Mg4ZnS5 (C2/m) | HSE06@PBE | calculated band gap: 2.91 eV
In2GaAlSb4 (Cm) | GGA-PBE | lattice constant a: 15.05 Å | lattice constant b: 4.540 Å | lattice constant c: 7.884 Å | density: 5.089 g/cm³ | mean distance to the nearest neighbour: 2.739 Å | β of the conventional cell: 99.95 °
Ta2NbGe6 (C222), (001) surface, 13.5 Å film | GGA-PBEsol | work function: 4.42 eV
MoSTe, neutral V_Te in a sheet, under +1% of biaxial strain in its plane, 36-atom cell | HSE (remark: doubtful) | electron affinity: 3.73 eV
Ga3Al2As5 (R3m), (11-20) surface, 8.1 Å film | GGA-PBE | mean distance to the nearest neighbour: 2.471 Å | distance between the film's outermost nuclei: 6.647 Å | shortest distance between two atoms: 2.450 Å
Ti3CN2 (C2/m), neutral V_C, 30-atom cell | r²SCAN | density of states within about 0.4 eV of the Fermi level: 0.341 states/eV per atom
CuPt-ordered InAlP2 (R3m), Mg substituting for In, 1 in 7 | GGA-PBE | substitution energy: 0.16 eV
LaAsO3 (001) (P2_1/m), 6.1 Å film | GGA-PBE | ionization energy: 5.05 eV
Al5In3Ga4Te2Se10, two-dimensional structure | HSE (remark: doubtful) | ionization energy: 6.06 eV
SnSiO4 (Cmmm), neutral V_O (4-fold site), 24-atom cell | HSE06+D3(BJ) | calculated widest gap near the Fermi level: 3.477 eV | calculated gap between filled and empty levels: 3.477 eV
Al2InGaSb4 (P-42m) | mBJ | mean electron mass: 0.16 m_e
SZO (SrZrO3) (Imma) | MACE-MPA-0 (machine-learned potential) | volume: 14.4 Å³/atom; vs observed: SrZrO3 (Pnma): volume 13.79 Å³/atom (diffraction)
HfMoN2 (11-20) (P-6m2), 7.4 Å film | BLYP | work function: 3.32 eV
rutile-type ruthenium(IV) oxide, P_O, 1 in 16 | GGA-PBE | density of states within about 0.4 eV of the Fermi level: 0.653 states/eV per atom
Li3Ga2 (10-11) (R-3m), 10.9 Å film | r2SCAN+D3(BJ) (remark: doubtful: it includes the strain energy of another functional's geometry) | surface energy: 0.98 J/m2
Si4Ge3Sn (P1), Sb_Sn, 1 in 4 | r²SCAN | lattice constant a: 3.981 Å | lattice constant b: 6.930 Å | lattice constant c: 6.976 Å | mean distance from the doped site to its 4 nearest neighbours: 2.611 Å | change in volume per atom: 0.153 %
BiSbBr6 (R3), sheet, 1 layer | PBE0@PBE | ionization energy: 7.65 eV
CoFe, slab cut parallel to the (010) plane, about 12 Å thick ({110} on the underlying cubic axes), with W for the outermost Fe | GGA-PBE | density of states within about 0.2 eV of the Fermi level: 1.168 states/eV per atom | spin polarisation near the Fermi level: -41.23 % | largest spin moment on one atom: 2.607 μB
Mg5ZnO6 (Cmmm), (010) surface, 6.3 Å film | LDA | electron affinity: 2.44 eV
Sb4Se3Te3, P_Te (site 3 of 3) in a sheet, 1 in 6 | LDA (remark: doubtful) | net spin moment of the cell: 0.190 μB | largest spin moment on one atom: 0.028 μB
SiGe5N8 (Pm) | GGA-PBEsol | density: 4.954 g/cm³ | mean distance to the nearest neighbour: 1.807 Å | lattice constant a: 7.974 Å | lattice constant b: 3.054 Å | lattice constant c: 7.989 Å | β of the conventional cell: 119.9 °
cubic boron arsenide (110) (F-43m), 10.2 Å film | GGA-PBE | mean distance to the nearest neighbour: 2.049 Å | distance between the film's outermost nuclei: 8.840 Å | shortest distance between two atoms: 2.007 Å
CoNiB (010) (Ima2), 9.9 Å film | GGA-PBE | work function: 4.25 eV
SnCd2Se2Te (P3m1), (11-20) surface, 8.4 Å film | GGA-PBEsol | calculated smallest direct gap: 0.351 eV
Zn2SeS (P3m1), neutral S_Se (site 1 of 2), 32-atom cell | HSE06@PBE | calculated widest gap near the Fermi level: 2.568 eV | calculated gap between filled and empty levels: 2.568 eV
Sn2SiGe3 (Cm) | GGA-PBE | elastic Debye temperature: 292.5 K
Fe2CoO3 (001) (I4/mmm), 6.3 Å film | GGA-PBEsol (remark: doubtful) | net moment: 1.83 μB/atom
GeSiN2O (Cm), (010) surface, 7.5 Å film | GGA-PBEsol | calculated smallest direct gap: 1.718 eV
Co3V2Si4 (P-3m1), Pd_Co (next to 4 Si and 4 V), 16.7% Pd | GGA-PBE | density of states within about 0.4 eV of the Fermi level: 0.599 states/eV per atom
GaInS3 (R-3) | GGA-PBEsol | hole mass (harmonic mean over directions): 0.617 m_e | shear modulus (Hill average): 28.53 GPa | Young's modulus (Hill average): 77.10 GPa | elastic constant C11: 138.7 GPa | elastic constant C12: 77.19 GPa | elastic constant C13: 53.55 GPa
ScGa2N3 (Cmc2_1) | HSE03 | calculated band gap: 4.09 eV
GeSnO4 (P21/c) | HSE | calculated widest gap near the Fermi level: 2.524 eV | calculated gap between filled and empty levels: 2.524 eV